Calculated properties

Task: estimate the PBE+U result for EuLa3Pt5As8 in Amm2.
Answer: maximum atom-resolved spin moment 6.710 Bohr magnetons

Q: What does PBEsol give for AuBiTe2O8 in P2 (at 8 GPa)?
A: The volume per atom is 13.0 A^3/atom.

Task: estimate the LDA result for CoNiSi2P2 in R3m.
Answer: density of states within about 0.2 eV of the Fermi energy 0.413 states/eV per atom

Q: What does PBEsol give for Mg2Zn3O5 in Imm2 (biaxially strained by -0.5% in the (010) plane)?
A: The volume per atom is 11.8 A^3/atom.

Task: estimate the PBE result for SiO2 (silicon(IV) oxide) in I4/mmm (biaxially strained by +1% in the (001) plane).
Answer: strain energy Es 1.749 meV/atom and average in-plane normal stress (+ tensile, − compressive) 1.658 GPa

Task: estimate the SevenNet-l3i5 (machine-learned potential) result for Fe (elemental iron) in Fm-3m.
Answer: volume per atom 10.7 A^3/atom
In the lab, Fe (Im-3m) shows a volume of 11.76 Å³/atom (298 K, diffraction).

Q: What does PBE give for LaLuNb2O8 in C2?
A: The E_form is -3.19 eV atom⁻¹.

Q: What does B3PW91 give for Li3As (trilithium arsenide) in P63/mmc?
A: The calculated band gap is 1.83 eV.